Computed values

Formula; Symmetry; Case; experiment; Theory; Highest spin magnetic moment among all atomic sites [Bohr magnetons]
MnVO3; R3c; -; -; HSE06 hybrid DFT; 1.698
Li2CoCl4; Cmmm; +1.5% uniaxial strain along [010]; Li2CoCl4 (Cmmm): ordered moment 2.19 μB (for Co, in a crystal that orders only below 7 K, at 3.5 K, by neutron diffraction, on a powder); LDA (VWN)+U; 2.623